{"compound": "Ca3PbV12O32", "space_group": "C2/m", "method": "HSE06 hybrid DFT", "computed electronic band gap [eV]": 2.26}
{"compound": "Ba₃CoO₅", "space_group": "I4/mcm, no. 140", "system": "face: (0 0 1)", "method": "r2SCAN, with faces that a learned potential relaxed and DFT didn't", "formation energy of a 5 nm nanoparticle from MLIP-relaxed slabs (no DFT relaxation) [eV/atom]": -2.289}
{"compound": "Sc6Rh2Sn", "space_group": "Immm", "method": "r2SCAN meta-GGA", "average volume per atom [Å3/atom]": 21.3}
{"compound": "NaInSe₂", "space_group": "R-3m, no. 166", "system": "no spin", "method": "r2SCAN+rVV10", "average volume per atom [Å3/atom]": 23.7, "experimental value": "NaInSe2 (R-3m): volume = 23.79 Å³/atom (diffraction)"}
{"compound": "LiGaMo₂O₈", "space_group": "P-1, no. 2", "method": "r2SCAN+rVV10", "magnetic moment per atom [μ_B/atom]": 0.00}
{"compound": "Ca₃₅NbN₁₂Te₁₈", "space_group": "P1, no. 1", "system": "(110) surface", "method": "r2SCAN+rVV10", "surface energy per unit area [J/m^2]": 0.72}
{"compound": "Dy₂O₂(CN₂)", "space_group": "P-3m1, no. 164", "method": "the study of doping limits (r2SCAN+rVV10, against HSE06's band edges)", "n-type Fermi-level pinning position below the conduction band edge [eV]": 1.42, "EF − EV at the p-type doping limit [eV]": 1.90}
{"compound": "Sr5Mo2N7", "space_group": "P-1", "method": "a fit to the RPA's screening (on r2SCAN's bands)", "screening parameter [Å⁻¹]": 1.33}
{"compound": "ScGa2", "space_group": "Imma", "method": "r2SCAN meta-GGA", "ρ_calc [g/cm^3]": 5.77, "ΔE vs. competing phases [meV atom⁻¹]": -17, "cohesion energy [eV/atom]": 3.86, "DOS at the Fermi level [per eV per atom]": 0.51}
{"compound": "Tl₂SnSeS₂", "space_group": "C2/m, no. 12", "method": "r2SCAN meta-GGA", "magnetic moment per atom [μ_B/atom]": 0.00}
{"compound": "MgScAlO₄", "space_group": "C2/m, no. 12", "method": "r2SCAN+rVV10", "enthalpy of formation [eV/atom]": -3.44}
{"compound": "LaPd₃Si₂", "space_group": "C2/m, no. 12", "system": "(11-3) surface", "method": "r2SCAN meta-GGA", "work function Φ [eV]": 3.97}
{"compound": "Ag8PdIn7Te8Se8", "space_group": "C2", "method": "r2SCAN+rVV10", "remark": "the magnetic order is undecided", "site magnetic moment (max.) [μ_B]": 0.14, "net magnetization [T]": 0.00, "energy advantage of parallel spin alignment over the best alternative arrangement [meV per magnetic atom]": -3}
{"compound": "C54 TiGe2", "space_group": "Fddd", "system": "(001) surface", "method": "r2SCAN meta-GGA", "work function Φ [eV]": 4.15}
{"compound": "CsZr₂Cl₉", "space_group": "P2/c, no. 13", "method": "r2SCAN+rVV10", "enthalpy of formation [eV/atom]": -2.25}
{"compound": "K₂Mn₃F₈", "space_group": "Cmmm, no. 65", "system": "(100) surface", "method": "r2SCAN+U", "surface energy per unit area [J/m^2]": 0.44}
{"compound": "NiMn2Se4", "space_group": "Fd-3m", "method": "r2SCAN meta-GGA", "ρ_calc [g/cm^3]": 5.74, "ΔE vs. competing phases [meV atom⁻¹]": 15, "cohesion energy [eV/atom]": 3.69, "DOS at the Fermi level [per eV per atom]": 0.48}
{"compound": "CuGeAsTe", "space_group": "I2₁2₁2₁, no. 24", "system": "(012) surface", "method": "r2SCAN+rVV10", "surface energy per unit area [J/m^2]": 0.65}
{"compound": "Cr₂TeO₆", "space_group": "P4₂/mnm, no. 136", "method": "HSE06 hybrid DFT", "magnetic moment per atom [μ_B/atom]": 0.00}
{"compound": "CuZn₃Ni₃₆O₄₀", "space_group": "P-1, no. 2", "method": "HSE06 hybrid DFT", "enthalpy of formation [eV/atom]": -1.45}
{"compound": "antiperovskite Ca₃PbO", "space_group": "Pm-3m, no. 221", "system": "(210) surface", "method": "r2SCAN+rVV10", "surface energy per unit area [J/m^2]": 1.19}
{"compound": "Ag₂ZnGeTeS₃", "space_group": "Cm, no. 8", "method": "r2SCAN+rVV10", "enthalpy of formation [eV/atom]": -0.35}
{"compound": "InSb₃Se₆", "space_group": "P2₁/m, no. 11", "system": "neutral indium vacancy, In-rich", "method": "r2SCAN meta-GGA", "defect formation energy [eV]": 2.86}
{"compound": "YCuS₂", "space_group": "P3m1, no. 156", "system": "neutral copper vacancy, Cu-rich", "method": "r2SCAN meta-GGA", "defect formation energy [eV]": 0.58}